Calculated properties

At the HSE06@PBE level, a sheet of Sn2SSe (on the lattice of Ge2SSe) shows a calculated band gap of 1.51 eV.

According to r²SCAN, cubic V3Si has a volume of 12.8 Å³ per atom. As measured, V3Si (Pm-3n) has a volume of 13.30 Å³/atom (diffraction).